1. Hf1 S10 V1 Zr3 in P3m1: rev-vdW-DF2 formation energy from the elements -1.53 eV per atom
2. Pd1 Si2 Ti1 in Pmmm: DFT (PBEsol) formation energy from the elements -0.61 eV per atom
3. ordered Sn<sub>0.5</sub>Ge<sub>0.5</sub>Se in C2/m, [0001] axis strained uniaxially by +1%: TM cell volume per atom 24.0 Å^3/atom
4. Ba1 F6 Mn2 in P-31m, magnetic ordering: 120° spiral: PBEsol+U highest spin magnetic moment among all atomic sites 4.231 μB, E − E(FM start) -0.023 meV per Mn atom
5. Bi1 Ge1 Na1 Te3 in P3m1: DD-r2SCANH theoretical minimum direct band gap 1.470 eV
6. Cu1 P1 Pt1 S2 in Cmc2<sub>1</sub>: DFT (PBEsol) theoretical energy gap 0.00 eV
7. Ge3 Mg2 S6 Zn1 in P2/m, keeping the Mg<sub>2</sub>Cd<sub>3</sub>ZnS<sub>6</sub> lattice: HSEsol theoretical energy gap 0.00 eV
8. NiRhF6 in P312: r2SCAN-L highest spin magnetic moment among all atomic sites 1.752 μB
9. Ge6 Hf1 Ni6 in P6/mmm, (0001) plane strained biaxially by +0.75%: HSE12s+SOC D(E) averaged from about 0.4 eV below to about 0.4 eV above E<sub>F</sub> 0.403 states/eV per atom
10. Ruddlesden-Popper Ba<sub>2</sub>ZrO<sub>4</sub>: OFR2 cell volume per atom 16.6 Å^3/atom [experiment: volume 17.16 Å³/atom (diffraction)]
11. Y3AlTe6 in R-3, on the lattice of Sc3AlTe6: DFT (r2SCAN) theoretical energy gap 0.40 eV
12. As1 Sb1 U1 in P4/nmm: DFT (PBEsol) theoretical energy gap 0.00 eV
13. ordered Hf<sub>0.25</sub>Zr<sub>0.75</sub>S<sub>0.25</sub>Te<sub>1.75</sub> in P3m1: r2SCAN+D3(BJ) cell volume per atom 29.8 Å^3/atom
14. K4Ta3NbO12 in Im-3m, +1% biaxial strain in the (111) plane: hybrid DFT (HSE06) theoretical minimum direct band gap 3.279 eV, strain-induced change in total energy 2.810 meV atom⁻¹, average in-plane stress (tensile positive) 3.778 GPa
15. Li1 O3 Sb1 in R-3c: DFT (PBEsol) cell volume per atom 10.5 Å^3/atom [experiment: Li1 O3 Sb1 (Pnna): volume 10.78 Å³/atom (diffraction)]
16. Co3 Ni1 Pd3 in I4mm: MACE-MPA-0 (machine-learned potential) isotropic shear modulus μ (Hill approximation) 79.11 GPa, isotropic Young's modulus in the Voigt–Reuss–Hill (VRH) scheme 207.3 GPa, isotropic Poisson ratio (VRH) 0.310, longitudinal sound velocity v<sub>l</sub> (polycrystalline) 5.326 km/s, transverse wave speed c<sub>T</sub> in a polycrystalline solid 2.795 km/s, θ<sub>D</sub> from the mean sound velocity 395.8 K
17. Mg1 Sn3 Sr2 in Cm: DFT (r2SCAN) θ<sub>D</sub> from the mean sound velocity 194.8 K
18. Cr2 Rh3 in I4/mmm: DFT (r2SCAN) formation energy from the elements 0.06 eV per atom
19. Fe1 Ta1 Te2 in P3m1, up-up-down spin configuration: HSE06+D3(BJ) (remark: doubtful: it includes the strain energy of another functional's geometry) relative energy ΔE (FM start = 0) -122.7 meV per Fe atom
20. trirutile Ta<sub>2</sub>VO<sub>6</sub>, (001) plane strained biaxially by +3%: DFT (LDA) (remark: not the ground state) magnetization M 0.33 μ_B/atom
21. Ge1 S1 U1 in I4/mmm: DFT (PBEsol) D(E) averaged from about 0.2 eV below to about 0.2 eV above E<sub>F</sub> 1.439 states/eV per atom, spin polarization near E<sub>F</sub> 67.16 %, highest spin magnetic moment among all atomic sites 1.616 μB, isotropic shear modulus μ (Hill approximation) 76.71 GPa, isotropic Young's modulus in the Voigt–Reuss–Hill (VRH) scheme 187.2 GPa, second-order elastic constant C<sub>11</sub> 209.3 GPa [experiment: Ge1 S1 U1 (P4/nmm): ordered moment 1.26 μB (for U, 4 K, neutron powder diffraction)]
22. ordered Ba<sub>0.5</sub>Ca<sub>0.5</sub>SnO<sub>3</sub> in P4/mmm: rigid-ion Morse (force field) (remark: without LO-TO splitting) highest optical phonon frequency at Γ 790 cm-1
23. ScZrNO2 in Imma: MACE-MPA-0 (machine-learned potential) formation energy from the elements -2.64 eV per atom
24. Se1 Te1 Zr1 in P1: HSE06+D3(BJ) (remark: doubtful: it includes the strain energy of another functional's geometry) formation energy from the elements -1.27 eV per atom